DFT results

formula	space group	case	method	remark	result	measured
Al3PAsSb	Cm	+4.5% biaxial strain in the (001) plane	DFT (PBEsol)	doubtful	relative permittivity ε_r (electronic contribution, averaged over directions) 10.80	-
CaZn2P2	P-3m1	uniaxially strained by -3% along [0001], zero transverse strain	DFT (PBEsol)	doubtful	relative permittivity ε_r (electronic contribution, averaged over directions) 11.52; mean long-wavelength refractive index 3.394	-
In2SbI	P63mc	+2% biaxial strain in the (0001) plane	PBE+D3(BJ)	doubtful	relative permittivity ε_r (electronic contribution, averaged over directions) 12.01; mean long-wavelength refractive index 3.466	-
chalcopyrite-type ZnSnP2	-	-	DFT (PBEsol)	doubtful	relative permittivity ε_r (electronic contribution, averaged over directions) 12.48; mean long-wavelength refractive index 3.533	electronic permittivity = 8.08 (chalcopyrite, 300 K)
HgTe	P3221	(0001)-plane biaxial strain: -0.5%	DFT (PBE)	doubtful	relative permittivity ε_r (electronic contribution, averaged over directions) 14.48; mean long-wavelength refractive index 3.805	unstrained HgTe (F-43m): refractive index = 3.7; unstrained HgTe (zincblende, F-43m): electronic permittivity = 14
ScAlN2	P4/mmm	+2% (001) biaxial strain, out-of-plane dimension fixed	DFT (PBE)	doubtful	relative permittivity ε_r (electronic contribution, averaged over directions) 9.033	-
BAlN2	P3m1	-	DFT (r2SCAN)	-	relative permittivity ε_r (electronic contribution, averaged over directions) 4.553; mean long-wavelength refractive index 2.134; double refraction (n_e − n_o) -0.007	-
rhombohedral BaTiO3	-	-	DFT-LDA	-	relative permittivity ε_r (electronic contribution, averaged over directions) 5.583; mean long-wavelength refractive index 2.363; double refraction (n_e − n_o) -0.145	BaTiO3 (P4mm): electronic permittivity = 5.76 (approximate, square of visible refractive index 2.4); BaTiO3 (cubic): refractive index = 2.42 (at 633 nm, above Curie temperature); BaTiO3 (tetragonal, P4mm): size of the birefringence = 0.072 (single crystal, at 546.1 nm)
rhombohedral KAsF6	-	-	DFT (PBE)	-	relative permittivity ε_r (electronic contribution, averaged over directions) 1.949; mean long-wavelength refractive index 1.396; double refraction (n_e − n_o) 0.014	-
Cd2SSe	R3m	-	DFT (PBEsol)	doubtful	relative permittivity ε_r (electronic contribution, averaged over directions) 7.445; mean long-wavelength refractive index 2.729	Cd2SSe (alloy, P63mc): refractive index = 2.35 (film, transmission)
GaAlN2	P3m1	-	PBEsol+D3(BJ)	-	relative permittivity ε_r (electronic contribution, averaged over directions) 5.237; mean long-wavelength refractive index 2.288; double refraction (n_e − n_o) 0.037	Al0.5Ga0.5N (alloy, P63mc): electronic permittivity = 4.4 (film, in the basal plane, infrared ellipsometry)
Sb2Te3	Pnma	-	PBE+D3(BJ)	doubtful	relative permittivity ε_r (electronic contribution, averaged over directions) 42.46; mean long-wavelength refractive index 6.516	Sb2Te3 (R-3m): electronic permittivity = 32.5 (along c); Sb2Te3 (trigonal, R-3m): refractive index = 9